DFT results

With r2SCAN shifted to the HSE06 gap, we obtain for Fr2AmO4 (space group I4/mmm) a refractive index n (λ → ∞) of 2.19, an electronic dielectric constant of 4.78, an index of refraction at 589 nm of 2.70, a long-wavelength Δn of 0.316, an optical birefringence at 589 nm of 1.464 and an E_onset (direct absorption, α = 1/μm) of 1.82 eV.

With HSE06, we obtain for Cu2Nb8O21 (space group C2/m) a calculated bandgap of 2.1 eV. Experimentally, it has a band gap of 1.65 eV (powder, UV-vis diffuse reflectance).